Cs2Mo3O9(TeO3) (P63): theory against experiment

### Volume
| source | value | notes |
|---|---|---|
| r²SCAN | 16.31 Å³/atom | calculated |
| expt. | 16.10 Å³/atom | 293 K, diffraction |